DFT results

[PET-OMat-S (machine-learned potential)] InGaO3 (I4/mcm): volume per atom = 11.3 Å³/atom [lab value: InGaO3 (P63/mmc): volume 11.42 Å³/atom (diffraction)]
[PBEsol] In3GaSb4 (P3m1), +3% biaxial strain in the (0001) plane: volume per atom = 34.6 Å³/atom